Simulation summary

Crystal; Space group; System; Functional; Remark; Result; experiment
FePt3; I4/mmm; -; hybrid DFT (HSE06); -; magnetic moment 1.19 μB per atom; FePt3 (disordered fcc, Fm-3m): saturation moment per atom 1 μB (disordered by cold working, low temperature)
Sn4Ge4SeSTe6; P-1; -1.2% biaxial strain in the (001) plane; DFT (r2SCAN); -; "a 7.352 angstrom; unit-cell edge length b 8.442 angstrom; unit-cell parameter c 8.655 angstrom; crystallographic density Dx 6.170 g/cm^3; average nearest-neighbor distance 2.872 angstrom; minimum first-shell distance around S 2.821 angstrom"; -
ordered Hf0.5Ti0.5NiCuIn; I-4; -; BEEF-vdW; -; ΔEf -0.15 eV atom⁻¹; -
TaIr2; Fd-3m; -; hybrid DFT (HSE06); -; computed bandgap 0.00 eV; -
BeGa2Te4; I-4; ε_biax = +2% in the (001) plane; hybrid DFT (HSE06); doubtful: the result may have an error that comes from the set-up or the analysis; hole effective mass (harmonic mean over directions) 0.334 mₑ; -
K3TeO3F3; R3; -; hybrid DFT (HSE06); -; computed minimum direct band gap 4.679 eV; -
IrAlO4; Pmmn; -; TM; doubtful: it includes the strain energy of another functional's geometry; ΔE vs. I41md order 3.389 meV atom⁻¹; -
K2S5; C2/m; -; DFT (r2SCAN); doubtful; hole effective mass (harmonic mean over directions) 0.594 mₑ; -
3R-TaS2; R3m; -0.5% biaxial strain in the (0001) plane; r2SCAN+D3(BJ); -; average volume per atom 19.3 Å³ per atom; unstrained TaS2 (Fmm2): volume 35.06 Å³/atom (diffraction)
ordered Ga0.8Al0.2As0.6Sb0.4; Imm2; at a pressure of 1 GPa; hybrid DFT (HSE06); -; computed bandgap 1.05 eV; -
ordered In0.5Ga0.5As; P3m1; ε_biax = +1.6% in the (10-10) plane; OFR2; -; average volume per atom 25.8 Å³ per atom; -
ordered Ta0.5Nb0.5Rh3; P4/mmm; -; DFT (r2SCAN); -; ΔEf -0.61 eV atom⁻¹; -
NdY2O4Cl; P4/mmm; -; PBEsol+SOC; -; magnetic moment 0.36 μB per atom; -
ordered GeSSe0.5Te0.5; Cm; -; rev-vdW-DF2; -; average DOS within approximately ±0.2 eV of the Fermi level 0.393 states/eV per atom; -
Cr3C2; Cmcm; +1.2% uniaxial strain along [010]; DFT (PBEsol); -; average volume per atom 8.7 Å³ per atom; unstrained Cr3C2 (Pnma): volume 8.98 Å³/atom (diffraction)
Sn2VSe5S; Cm; -; rev-vdW-DF2; -; ΔEf -0.44 eV atom⁻¹; -
MnAu14Sn; P4/mmm; -; DFT (r2SCAN); doubtful: the k-mesh, or the interpolation on it, may be too coarse; "a 5.961 angstrom; unit-cell parameter c 7.999 angstrom"; -
V2CSb; P63/mmc; -; PBEsol+DMFT; -; "largest persistent d-electron local moment in the paramagnet 0.262 Bohr magnetons; largest instantaneous d-shell moment m_inst 1.826 Bohr magnetons; QP mass enhancement 1.283"; -
Hf2MoTiO8; C222; -; hybrid DFT (HSE06); -; magnetic moment 0.17 μB per atom; -
Xe; Im-3m; sheared by +2.4% between the [001] and [110] axes; MGGAC; doubtful; hole effective mass (harmonic mean over directions) 2.362 mₑ; -
ScPtAgAl; F-43m; -; MACE-MPA-0 (machine-learned potential); -; "Hill shear modulus 24.08 GPa; polycrystalline Young's modulus (Hill) 67.80 GPa; elastic stiffness c11 136.0 GPa; elastic stiffness c12 115.4 GPa; elastic stiffness c44 41.96 GPa; Hill-averaged Poisson ratio 0.408"; -
ordered Ba0.5Sr0.5Ca2PBi; I4mm; -; DFT (PBEsol); doubtful; "relative permittivity εr (electronic contribution, averaged over directions) 9.558; polarization-averaged long-wavelength refractive index 3.092"; -
K2GeBr6; I4/m; in the K2GeCl6 lattice; TPSSh; -; computed bandgap 1.36 eV; -
KAg3CdC6N6; P312; -; MACE-MPA-0 (machine-learned potential); doubtful: it relaxed to a cell whose proportions differ from the given one's by over 8%; ΔEf 0.15 eV atom⁻¹; -